Calculated properties

According to r²SCAN, BaAg4Al (11-20) (space group P-6m2) has a surface energy per unit area of 0.78 J/m^2.
At the Boltzmann equation in PET-MAD, on a structure that the potential relaxed and DFT didn't level, Ag4La4In2Te9 (space group C2/m) (temperature: 300) shows a phonon ⟨Γ/ω⟩ at 300 K (MLIP, BTE) of 10.88 %.
At the r²SCAN level, TbGeO3F (space group Cmc21) shows a mean atomic volume of 11.3 Å³ per atom.
At the r²SCAN+rVV10 level, Tl6Ti2O6Se (space group C2/m) shows a computed electronic band gap of 1.54 eV.
According to r²SCAN, CuHg2AlTe4 (space group I-42m) (temperature: 300) has a phonon thermal conductivity κ_ph in the direction where it is highest, from the Boltzmann equation with r2SCAN at 300 K of 1.73 W/mK, a mean κ_lat at 300 K with no phonon–isotope scattering (r2SCAN phonon BTE) of 1.51 W/mK, a fractional four-phonon contribution to the inverse lifetime of heat-carrying phonons at 300 K from Boltzmann transport theory at the r2SCAN level of 26.0 %, a κ-weighted median phonon MFP (r2SCAN, BTE, 300 K) of 31.5 nm, a r2SCAN phonon thermal conductivity in the a direction at 300 K from Boltzmann transport theory of 1.73 W/mK and a lattice contribution to the thermal conductivity along b at 300 K (Boltzmann transport, r2SCAN meta-GGA) of 1.73 W/mK.
According to r²SCAN, eta-AlF3 (temperature: 300, grain: 1) has a κ_L along c at 300 K (r2SCAN-BTE) of 13.92 W/mK. In experiments on AlF3 (phase not stated), the thermal conductivity is 0.31 W/(m K) (cross-plane, 0.194-0.544 um film on sapphire).
At the r²SCAN+rVV10 level, RhAsSe (space group P213) shows a ΔH_f of -0.68 eV/atom.
At the HSE06 level, CrTi3(PO4)6 (space group R3) shows a computed electronic band gap of 1.56 eV.
According to r²SCAN, GeNBr (space group Pca21) has a computed minimum direct band gap of 3.03 eV.
At the r²SCAN+rVV10 level, Cs2CdSn (space group Cmcm) shows a mean atomic volume of 44.9 Å³ per atom.
According to r²SCAN, α-ZrSi (space group Pnma) has an e-ph-limited resistivity at 300 K, minimised over current direction of 19.03 μΩ cm.
At the r²SCAN level, Mg4RhZn (space group I422) shows a magnetization M of 0.00 μB per atom.
According to r²SCAN, Ho2Ir (space group Pnma) has a volumetric mass density of 12.26 g/cm³, a formation energy with respect to competing phases of 15 meV/atom and a density of states at the Fermi level of 0.89 per eV per atom.
According to HSE06, TiO2 (space group P321) (remark: without LO-TO splitting) has a highest-frequency Γ mode without LO–TO splitting of 851 cm⁻¹. In the lab, TiO2 (rutile, P42/mnm) shows a highest zone-centre phonon of 826 cm⁻¹ (Raman-active B2g mode).
According to r²SCAN+U, Sr(VO)2(PO4)2 (space group Fdd2) (remark: the magnetic order is undecided) has a maximum local magnetic moment of 0.75 Bohr magnetons, a saturation magnetization of 0.14 T and a ferromagnetic stabilization energy relative to the lowest competing magnetic order of 0.0 meV per magnetic atom. In experiments on it, the ordered moment is 0.9 μB (powder, for V, 1.8 K, saturation magnetization per V).
According to r²SCAN, SrPt2Ge2 (space group P21/c) has a mean atomic volume of 19.7 Å³ per atom.
At the r²SCAN level, CoAl6Si2 (11-20) (space group P-62m) (non-spin-polarized) shows a surface energy per unit area of 1.25 J/m^2.
According to r²SCAN+rVV10, CsIn5(TeO3)4Br8 (space group P1) has a mean atomic volume of 22.3 Å³ per atom.
At the HSE06 level, Cs2AgIn3Te6 (space group C2/c) shows a computed electronic band gap of 1.87 eV.
According to r²SCAN+U, Ba2CuWO6 (space group Cmc21) (remark: the magnetic order is undecided) has a maximum local magnetic moment of 0.67 Bohr magnetons, a saturation magnetization of 0.08 T and a ferromagnetic stabilization energy relative to the lowest competing magnetic order of 0.2 meV per magnetic atom.
According to r²SCAN+U, CuBeCoO3 (space group R3m) has a volumetric mass density of 5.64 g/cm³ and a formation energy with respect to competing phases of 15 meV/atom.
According to r²SCAN, Pd2Cu3 (space group C2/m) has a volumetric mass density of 10.35 g/cm³, a formation energy with respect to competing phases of 13 meV/atom, an atomization energy per atom of 4.08 eV/atom and a density of states at the Fermi level of 0.30 per eV per atom.
According to r²SCAN, PrHg6 (102) (space group P4/mmm) has a surface energy per unit area of 0.57 J/m^2.
According to r²SCAN+rVV10, NdNOF4 (space group P21/m) (remark: 4f moments left out) has a magnetization M of 0.00 μB per atom.
According to r²SCAN, HfSnC6 (space group P63mc) has a G of 14 GPa and an elastic modulus of 37 GPa.
According to r²SCAN, ScTaN2 (space group P63/mmc) has a volumetric mass density of 9.84 g/cm³, an atomization energy per atom of 7.23 eV/atom and a density of states at the Fermi level of 0.007 per eV per atom.
According to r²SCAN, ScTaIr2BiSb (space group I-4) has a volumetric mass density of 12.47 g/cm³, a formation energy with respect to competing phases of 35 meV/atom and an atomization energy per atom of 5.91 eV/atom.
At the G0W0@r²SCAN level, B-type Lu2O3 shows a computed E_g,dir − E_g (G0W0, no excitonic effects) of 0.00 eV.
At the r²SCAN level, In2SbTe (space group P4/mmm) shows a magnetization M of 0.00 μB per atom.
According to HSE06, wurtzite BeS (temperature: 300, grain: 20) has a lattice thermal conductivity along the most conductive direction at 300 K from the Boltzmann transport equation with HSE06 of 136.37 W/mK, a mean lattice contribution to the thermal conductivity at 300 K with all elements monoisotopic (Boltzmann equation, HSE06) of 143.93 W/mK, a relative contribution of four-phonon processes to the scattering of heat-carrying modes at 300 K, from the Boltzmann transport equation with HSE06 of 4.8 %, a Λ_50 at 300 K (phonon BTE, HSE06) of 189.1 nm, a 300 K lattice thermal conductivity (LTC) along a from the Peierls–Boltzmann equation using HSE06 of 136.37 W/mK and a lattice thermal conductivity along the b axis at 300 K from the Boltzmann transport equation with HSE06 of 136.37 W/mK.
According to HSE06, with r²SCAN's spin-orbit correction, BiCdO3 (space group R3) (wavelength: 430, thickness: 400, diameter: 20, bias: 0.8, gap: HSE06, bands: semilocal) has a computed photodiode band gap of 1.76 eV.
According to HSE06, PrVO4 (space group I41/amd) has a lattice thermal conductivity along the most conductive direction at 300 K from the Boltzmann transport equation with HSE06 of 10.51 W/mK.